CaLa3Se4 (Cmmm) | r²SCAN | Debye temperature ΘD from the average sound velocity: 273.1 K
AgPd₇Al₈ (Cm, No. 8) | AM05 | DOS within ~0.4 eV of EF: 0.372 states/eV per atom
Rb₂AsSnH (P2₁/m, No. 11) | PET-MAD-S 1.6 (machine-learned potential) | Hill shear modulus: 10.33 GPa | E_Hill: 26.29 GPa | Voigt-Reuss-Hill Poisson ratio ν_VRH: 0.273 | longitudinal wave velocity of the polycrystalline aggregate: 2.934 km s⁻¹ | vt (polycrystal): 1.641 km s⁻¹ | Debye temperature ΘD from the average sound velocity: 171.9 K
BaRhO₆I (P312, No. 149), pressure: 15 GPa | HSE (remark: doubtful: two programs disagree under PBEsol) | computed smallest direct gap: 4.153 eV
Bi₂AsS₂ (C2/m, No. 12) | r²SCAN | V/N: 26.6 Å³/atom
TiTaNiCu₂ (P4/nmm, No. 129), biaxial ε∥ = -1.2%, (110) plane | r²SCAN | unit-cell edge length a: 3.119 Å | c-axis lattice parameter: 13.79 Å | mass per unit volume: 10.27 g/cm³ | mean nearest-neighbour distance: 2.510 Å | minimum first-shell coordination distance d_min of Ni: 2.462 Å | largest Ni–ligand distance in the first coordination shell: 2.610 Å
CS₂ (carbon disulfide) (P4₂/mnm, No. 136), biaxial ε∥ = +2.25%, (001) plane | r2SCAN+D3(BJ) (remark: doubtful) | directionally averaged hole effective mass (harmonic mean): 1.555 m_e
Y2MnZrS6 (R3), +1.6% biaxial strain in the (10-10) plane | PET-OMat-S (machine-learned potential) | V/N: 23.3 Å³/atom
matlockite-type BaFBr | LDA | V/N: 23.6 Å³/atom [expt.: volume = 25.20 Å³/atom (diffraction)]
Pb₃Au₂Zn₂P₄ (P3̄m1, No. 164), under +3.6% shear between [112̄0] and [0001] | WC | DOS within ~0.4 eV of EF: 0.199 states/eV per atom
NbB3 (R-3m) | r²SCAN | mass per unit volume: 5.783 g/cm³ | mean nearest-neighbour distance: 1.872 Å | unit-cell edge length a: 3.048 Å | c-axis lattice parameter: 26.84 Å | ⟨dNN⟩ (Nb site, 10-fold coordination): 2.398 Å
NbW₃Se₅Te₃ (P3m1, No. 156), uniaxially strained by -3% along [0001] | rVV10 | DOS within ~0.4 eV of EF: 0.271 states/eV per atom | E_strain: 4.144 meV atom⁻¹ | stress along the uniaxial loading direction (positive for tension): -2.041 GPa
Ni₂CuIn (P4/mmm, No. 123) | GGA-PBEsol | R(589 nm): 54.50 % | n at 589 nm: 2.294 | imaginary part of the refractive index at 589 nm: 3.052 | n at 193 nm: 1.362 | imaginary part of the refractive index at 193 nm: 2.005
Mo4AlGeC2 (P-6m2), on the lattice of Nb4AlGeC2 | mBEEF | DOS within ~0.2 eV of EF: 0.570 states/eV per atom
PbSnTe₂ (P4/mmm, No. 123) | r²SCAN | computed bandgap energy: 0.23 eV
Ba₂RuPbS₆ (P4/mmm, No. 123), pressure: 3 GPa | HSE | net magnetization: 0.31 μB per atom